Crystal; Symmetry; Case; Method; Result; experiment
β-Y2Si2O7; C2/m; under biaxial strain of -1.5% in the (001) plane; PET-MAD-S 1.6+D3(BJ) (machine-learned potential); atomic volume 12.8 A^3/atom; unstrained Y2Si2O7 (C2/m): volume 12.91 Å³/atom (100 K, diffraction)
wurtzite AlP; P6_3mc; -; HSE06@PBE; calculated minimum direct band gap 3.227 eV; AlP (zincblende, F-43m): smallest direct gap 3.62 eV (298 K)
ordered PdGe0.25Si0.75; Pm; -; GGA-PBEsol; DOS within ~0.2 eV of EF 0.280 states/eV per atom; -
PdCoSi2; Pmc2_1; -; GGA-PBE; "theoretical density 6.918 g cm⁻³; average nearest-neighbour interatomic distance 2.320 angstrom; a-axis lattice constant 3.258 angstrom; cell length b 6.063 angstrom; lattice parameter c 5.383 angstrom; average nearest-neighbor distance at the 10-coordinate Co site 2.522 angstrom"; -
TaWC2; R-3m; +1.12% shear strain between [11-20] and [0001]; LDA; "DOS within ~0.2 eV of EF 0.373 states/eV per atom; Fermi-surface average of vF 7.506 10⁵ m/s; elastic strain energy 1.136 meV per atom; shear component of the stress tensor 3.164 GPa"; -
BaLi2SnSe4; P-42_1m; -; PET-OMat-S (machine-learned potential); atomic volume 30.7 A^3/atom; -
ordered Mg0.5Zn0.5O; R-3m; under biaxial strain of +1% in the (0001) plane; GGA-PBE; electron effective mass 0.26 m₀; -
ordered BaZr0.5Ti0.5O3; Pmm2; -; GGA-PBE; heat of formation -3.19 eV per atom; -
GeSi2O6; C2; (001) biaxial strain, ε∥ = +1.5%, ε⊥ = 0; GGA-PBE; "elastic strain energy 1.143 meV per atom; average in-plane stress (tensile positive) 1.222 GPa"; -
Ti; P6/mmm; -; GFN1-xTB (tight binding); atomic volume 18.3 A^3/atom; Ti (P63/mmc): volume 17.66 Å³/atom (diffraction)
FeSb; P6_3/mmc; without spin polarization; GGA-PBE; atomic volume 17.1 A^3/atom; -
ordered Ga0.875Al0.125P; P-4m2; under biaxial strain of -1.2% in the (001) plane; r2SCAN+D3(BJ); electron effective mass 0.32 m₀; -